| Compound | Space group | Case | Theory | Theoretical minimum direct energy gap [eV] | lab value |
|---|---|---|---|---|---|
| Zn₂SeTe | P4̄m2 | +3% uniaxial strain along [001] | PBE0 | 2.313 | unstrained ZnSe0.5Te0.5 (alloy, F-43m): band gap = 2.3 eV |
| w-BN | P63mc | at 10 GPa | GW (G0W0 from PBEsol) | 10.41 | BN (hexagonal (layered), P63/mmc): smallest direct gap = 6.42 eV (film, 300 K, photocurrent excitation spectroscopy) |
| rock salt sodium fluoride | Fm3̄m | at 6 GPa | DFT-PBEsol | 6.715 | NaF (Fm-3m) at ambient pressure: band gap = 11.5 eV |
| rock salt strontium monotelluride | Fm3̄m | at 0.5 GPa | WC | 2.295 | SrTe (Fm-3m) at ambient pressure: smallest direct gap = 3.6 eV (optical spectroscopy) |
| rock salt calcium monoselenide | Fm3̄m | at 4 GPa | GW (G0W0 from PBE) | 4.454 | CaSe (Fm-3m) at ambient pressure: smallest direct gap = 4.9 eV |
| half-Heusler TiCoSb | F-43m | at 2 GPa | AM05 | 1.864 | - |
| GaAl₂P₂As | P3m1 | +3% biaxial strain in the (0001) plane, other dimensions held | DFT-PBEsol | 1.064 | - |
| Li2SiN2 | I4/mmm | - | GW (G0W0 from PBE) | 3.195 | - |
| wurtzite beryllium telluride | P6₃mc | - | DFT-HSE06 | 3.544 | BeTe (zinc blende, F-43m): smallest direct gap = 4.1 eV (300 K, optical reflection) |
| barium copper selenide BaCu₂Se₂ | I4/mmm | -1% biaxial strain in the (001) plane | DFT-r2SCAN | 0.678 | unstrained BaCu2Se2 (Pnma): band gap = 1.63 eV (diffuse reflectance) |
| carbon | Fd3̄m | at 3 GPa | LDA (VWN) | 5.589 | C (diamond, Fd-3m) at ambient pressure: smallest direct gap = 7.12 eV (onset of direct absorption, natural diamond, optical absorption) |
| zinc-blende BP | F-43m | -1.2% biaxial strain in the (001) plane | PBE0 | 5.004 | BP (F-43m): smallest direct gap = 4.25 eV (film, photo- and electroreflectance) |
| stishovite (silicon(IV) oxide) | P4₂/mnm | -2% uniaxial strain along [110] | PBEsol+D3(BJ) | 5.518 | unstrained SiO2 (P42/mnm): optical gap = 8.75 eV (single crystal, 290 K, optical absorption threshold) |
| strontium nitride hydride | R3̄m | - | HSE06@PBE | 2.945 | - |
| Pb₂SnSTe₂ | P3̄m1 | - | DFT-r2SCAN | 0.574 | - |
| Sr2NI | R-3m | - | HSE06@PBE | 3.014 | - |